Computed values

| Formula | Symmetry | System | Functional | Remark | Result | expt. |
|---|---|---|---|---|---|---|
| GaLiSSe | I2<sub>1</sub>2<sub>1</sub>2<sub>1</sub> | - | r2SCAN+D4 | - | Γ-point frequency of the computational cell's topmost phonon branch 375.7 1/cm; energy relative to the composition-weighted average of LiGaS<sub>2</sub> and LiGaSe<sub>2</sub> in their I-42d forms 4.792 meV per atom | - |
| Cd<sub>2</sub>Hg<sub>2</sub>SSe<sub>3</sub> | Pm | - | PBEsol | - | E<sub>f</sub> -0.39 eV/atom | - |
| PtS | P42/mmc | - | PBEsol | - | cell volume per atom 18.3 A^3/atom | volume 18.36 Å³/atom (diffraction) |
| CaHfSb<sub>2</sub> | R3m | in the unit cell of CaTiSb<sub>2</sub> | HSE06 | - | density of electronic states g(E) within roughly 0.2 eV on either side of the Fermi level 0.200 states/eV per atom; avg. Fermi velocity v<sub>F</sub> 6.393 10⁵ m/s | - |
| BeHgMg<sub>2</sub>S<sub>4</sub> | R3m | - | PBEsol | - | cell volume per atom 21.0 A^3/atom | - |
| AsGa<sub>2</sub>Sb | R-3m | - | LDA | - | density of electronic states g(E) within roughly 0.2 eV on either side of the Fermi level 0.447 states/eV per atom; avg. Fermi velocity v<sub>F</sub> 9.842 10⁵ m/s | - |
| MgLa2GeO6 | R-3 | +3% uniaxial strain along [11-20], other dimensions held | PBEsol | - | minimum optical phonon frequency ω<sub>min</sub> at the Γ point (imaginary modes negative) 46.55 1/cm; average high-frequency dielectric constant 4.779; direction-averaged n(0) 2.186 | - |
| W2Ru3Ag3 | Amm2 | - | r²SCAN | - | E<sub>f</sub> 0.47 eV/atom | - |
| C<sub>2</sub>NZr<sub>3</sub> | I4/mmm | - | HISS | - | minimum optical phonon frequency ω<sub>min</sub> at the Γ point (imaginary modes negative) 194.5 1/cm | - |
| PSnW<sub>2</sub> | P4mm | - | r²SCAN | without LO-TO splitting | highest Γ-point phonon frequency 335 1/cm | - |
| Ag<sub>2</sub>AuF<sub>6</sub>Na<sub>3</sub> | C2/m | -0.8% equibiaxial strain in (001) | PBEsol | - | static relative permittivity 5.8 | - |
| Cu<sub>5</sub>Pt<sub>2</sub>Rh | I4/mmm | - | PBEsol | - | cell volume per atom 12.7 A^3/atom | - |